| Compound | Space group | Case | Theory | Result | lab value |
|---|---|---|---|---|---|
| Na4HgAs2 | R-3m | - | evGW0 from r2SCAN | minimum direct band gap (evGW0) 2.05 eV | - |
| Be₁₁CP₆ | P1, no. 1 | - | r2SCAN+rVV10 | mass density 2.29 g/cm³; energy above the convex hull of competing phases 65 meV/atom; E_coh 4.25 eV atom⁻¹ | - |
| Au₄FLi₅O₈ | C2/m, no. 12 | - | r²SCAN | net magnetic moment μ 0.00 Bohr magnetons per atom | - |
| BiPbRh₄Sb₂ | Pm, no. 6 | no spin | r²SCAN | incompressibility 119 GPa | - |
| CdO₃Ti | R3c, no. 161 | - | HSE | computed direct gap E_g^dir 4.10 eV | CdO3Ti (Pnma): band gap 2.8 eV (powder, diffuse reflectance) |
| Cr₂O₈RbRu | C2/m, no. 12 | - | r²SCAN | atomic volume 15.8 Å3/atom | - |
| AuO₂Sc | R3̄m, no. 166 | - | r2SCANh | net magnetic moment μ 0.00 Bohr magnetons per atom | - |
| TiFeCoSn | R-3m | - | r²SCAN | net magnetic moment μ 0.00 Bohr magnetons per atom | - |
| ILuO | P4/nmm, no. 129 | - | optB86b-vdW | ΔE_f -2.76 eV atom⁻¹ | - |
| O₅Sc₂Se₂Ti₂ | I4/mmm, no. 139 | - | HSE | computed bandgap energy 1.29 eV | - |
| K2Cd3Te4 | P42/nnm | - | r2SCAN+rVV10 | mass density 4.98 g/cm³; E_coh 2.53 eV atom⁻¹ | K2Cd3Te4 (orthorhombic): density 4.93 g/cm³ (193 K, X-ray density) |
| BGaO₄Sr | Cc, no. 9 | - | HSE | computed direct gap E_g^dir 5.69 eV | - |